BeMg₃SeTeS₂ in Cm (+1.6% uniaxial strain along [010], other dimensions held) was studied in r²SCAN, where its total (electronic + ionic) dielectric constant equals 7.4.
Within r²SCAN, ScHfTaO₆ in P4₂nm is found to have a total (electronic + ionic) dielectric constant of 30.8.
Within r²SCAN, BaCaMgTe₃ in Cmcm (+1.5% biaxial strain in the (100) plane) is found to have a total (electronic + ionic) dielectric constant of 12.3.
Within r²SCAN, alpha-quartz GeO₂ in P3₁21 (+3% biaxial strain in the (0001) plane) is found to have a total (electronic + ionic) dielectric constant of 5.8. As measured, unstrained GeO2 (P42/mnm) has a static permittivity of 14.5 (single crystal, in the basal plane, infrared reflectance).
Within GAM, Li₂TlSbO₄ in I4̄2m is found to have a total (electronic + ionic) dielectric constant of 12.8.
CsK₂InCl₆ in R3 was studied in r²SCAN, where its total (electronic + ionic) dielectric constant equals 5.5.
Cs2Na2Cd2Te3Se in C2 was studied in PBEsol (remark: doubtful), where its total (electronic + ionic) dielectric constant equals 12.4.
Within PBEsol, Lu₂YBiO₆ in R3 is found to have a total (electronic + ionic) dielectric constant of 23.8.
Zn₂Sn₃O₈ in C2/m was studied in PBEsol, where its total (electronic + ionic) dielectric constant equals 12.6.
wolframite-type InVO₄ (+1.5% biaxial strain in the (100) plane) was studied in r²SCAN, where its total (electronic + ionic) dielectric constant equals 30.0.
Within PBEsol, Bi₃SbIn₄O₁₂ in Pm is found to have a total (electronic + ionic) dielectric constant of 72.1.
Mg₂PAt in I4̄2d was studied in PBEsol, where its total (electronic + ionic) dielectric constant equals 10.1.
Ga₃BP₃As in Amm2 (on the lattice of Ga3BP3Sb) was studied in r²SCAN (remark: doubtful), where its total (electronic + ionic) dielectric constant equals 12.5.
MgSc₂ZrN₄ in I4̄2m was studied in r²SCAN, where its total (electronic + ionic) dielectric constant equals 11.6.
Cs₂SrCd₂S₄ in C2/m was studied in r²SCAN, where its total (electronic + ionic) dielectric constant equals 9.6.
ordered CdS₀.₇₅Se₀.₂₅ in Pmm2 was studied in SOGGA (remark: doubtful: the k-mesh, or the interpolation on it, may be too coarse), where its total (electronic + ionic) dielectric constant equals 10.4.
CaAgPO₄ in I4̄ was studied in PBEsol, where its total (electronic + ionic) dielectric constant equals 7.0.
Fr₂LuAgBr₆ in Fm3̄m (+0.75% uniaxial strain along [110]) was studied in r²SCAN, where its total (electronic + ionic) dielectric constant equals 9.0.
ordered Ba₀.₅Sr₀.₅PtO₃ in Amm2 was studied in r²SCAN (remark: doubtful), where its total (electronic + ionic) dielectric constant equals 13.0.
Within r²SCAN, CdGa2O4 in P-42m is found to have a total (electronic + ionic) dielectric constant of 7.6.
MgZn3S3Se in Amm2 (-3% biaxial strain in the (001) plane) was studied in PBEsol, where its total (electronic + ionic) dielectric constant equals 8.6.
Within r²SCAN, ordered Sc₀.₄In₀.₂Al₀.₄N in C2/m (+1% biaxial strain in the (001) plane) is found to have a total (electronic + ionic) dielectric constant of 102.4.
RbCaH2F in P4/mmm was studied in r²SCAN, where its total (electronic + ionic) dielectric constant equals 10.5.
Within PBEsol, RbZnGaBr₆ in P312 (on the lattice of RbZnInBr6) is found to have a total (electronic + ionic) dielectric constant of 9.5.
ordered Ga₀.₂Al₀.₈P₀.₄As₀.₆ in I4̄m2 (+1.5% uniaxial strain along [110]) was studied in r²SCAN, where its total (electronic + ionic) dielectric constant equals 10.4.
Ba₂SrMgZn₂Se₆ in C2/m was studied in PBEsol, where its total (electronic + ionic) dielectric constant equals 12.8.
Within PBEsol, RbHS in P2₁/m (-0.75% biaxial strain in the (010) plane) is found to have a total (electronic + ionic) dielectric constant of 6.9.
ordered BaAl₁.₅In₀.₅Se₂Te₂ in Pm was studied in r²SCAN, where its total (electronic + ionic) dielectric constant equals 10.1.
Cs₂ZrCl₆ in P3̄m1 was studied in r²SCAN, where its total (electronic + ionic) dielectric constant equals 7.1.
CsCaAs in P4/nmm was studied in PBEsol, where its total (electronic + ionic) dielectric constant equals 12.5.
Rb₂TiBr₆ in Fm3̄m was studied in r2SCAN+D3(BJ), where its total (electronic + ionic) dielectric constant equals 8.0.
Within PBEsol, LiAg₂NbSe₂S₂ in P2 is found to have a total (electronic + ionic) dielectric constant of 5.4.